Crystal	Symmetry	System	Functional	Remark	Result	experiment
ordered Cd0.6Mg0.4S0.6Te0.4	I-4m2	-	DFT-PBEsol	-	lowest optical phonon at the zone centre (negative if imaginary) 34.42 cm⁻¹	-
Mg2TiGeO6	C2/m	-	MACE-MPA-0 (machine-learned potential)	-	lowest optical phonon at the zone centre (negative if imaginary) -104.6 cm⁻¹	-
MgPb2SnS4	C2/m	-	DFT-r2SCAN	-	lowest optical phonon at the zone centre (negative if imaginary) 48.96 cm⁻¹	-
kesterite-type Cu2HgSnSe4	-	-	PET-MAD-S 1.6 (machine-learned potential)	-	lowest optical phonon at the zone centre (negative if imaginary) 40.03 cm⁻¹	-
Ni5FeCo4	P4/mmm	-	DFT-r2SCAN	-	lowest optical phonon at the zone centre (negative if imaginary) 88.56 cm⁻¹	-
Cs2IrCl2Br4	I4/mmm	-	SevenNet-0 (machine-learned potential)	-	lowest optical phonon at the zone centre (negative if imaginary) 16.47 cm⁻¹	-
Cd2Mg4S3Se3	P3m1	-	DFT-r2SCAN	-	lowest optical phonon at the zone centre (negative if imaginary) 26.43 cm⁻¹	-
Hf3Ta3GeSi2	P-62m	-	DFT-HSE06	-	lowest optical phonon at the zone centre (negative if imaginary) -138.1 cm⁻¹	-
Zr4Ti4Ag3Hg	I4mm	-	SevenNet-l3i5 (machine-learned potential)	-	lowest optical phonon at the zone centre (negative if imaginary) 31.95 cm⁻¹	-
Lu6Cu2ZnAg3	I4mm	-	DFT-r2SCAN	-	lowest optical phonon at the zone centre (negative if imaginary) 50.70 cm⁻¹	-
Li3ClI2	Imm2	-	DFT-PBEsol	-	lowest optical phonon at the zone centre (negative if imaginary) 40.68 cm⁻¹	-
SrZn2Te3	P-3m1	-	DFT-PBEsol	-	lowest optical phonon at the zone centre (negative if imaginary) -64.69 cm⁻¹; reflectance at 589 nm 40.82 %; refractive index at 589 nm 4.194; extinction coefficient at 589 nm 1.171; refractive index at 193 nm 0.961; extinction coefficient at 193 nm 1.921	-
BaAl2ZrO6	P4/mmm	-	rigid-ion Morse (force field)	-	lowest optical phonon at the zone centre (negative if imaginary) -144.4 cm⁻¹	-
Ti2CoAl2	R3m	-	SevenNet-0 (machine-learned potential)	-	lowest optical phonon at the zone centre (negative if imaginary) 57.41 cm⁻¹	-
YRh2B2C	I4/mmm	at a pressure of 20 GPa	HSE12	-	lowest optical phonon at the zone centre (negative if imaginary) 127.3 cm⁻¹	-
CsKPb2As2	P3m1	-	DFT-PBEsol	-	lowest optical phonon at the zone centre (negative if imaginary) 26.39 cm⁻¹	-
rock salt thallium chloride	-	(110) in-plane biaxial strain of -2%	DFT-PBEsol	-	lowest optical phonon at the zone centre (negative if imaginary) 75.18 cm⁻¹; mean electronic relative permittivity 4.775; long-wavelength refractive index (mean over directions) 2.185	unstrained TlCl (CsCl type, Pm-3m): electronic permittivity = 5.1 (infrared reflectivity oscillator fit); unstrained TlCl (Pm-3m): refractive index = 2.247 (at 589 nm)
ZrTi2SnS8	C2/m	-	GFN1-xTB (tight binding)	-	lowest optical phonon at the zone centre (negative if imaginary) -70.95 cm⁻¹	-
CaPtP6	C2/m	-	DFT-PBEsol	-	lowest optical phonon at the zone centre (negative if imaginary) 52.36 cm⁻¹	-
Mg5MnPt6	Immm	-	SevenNet-0 (machine-learned potential)	not the ground state	lowest optical phonon at the zone centre (negative if imaginary) 67.52 cm⁻¹	-
tungsten disulfide	-	nanosheet, -0.5% equibiaxial in-plane strain	DFT-PBEsol	-	lowest optical phonon at the zone centre (negative if imaginary) 296.1 cm⁻¹	-
Ca2MgO2I2	C2/m	-	SevenNet-0 (machine-learned potential)	-	lowest optical phonon at the zone centre (negative if imaginary) 51.21 cm⁻¹	-
Lu3GeS2	C2/c	-	MACE-MPA-0 (machine-learned potential)	-	lowest optical phonon at the zone centre (negative if imaginary) 60.98 cm⁻¹	-
Cr4NiGaC2	P-6m2	-	SevenNet-0 (machine-learned potential)	-	lowest optical phonon at the zone centre (negative if imaginary) 63.01 cm⁻¹	-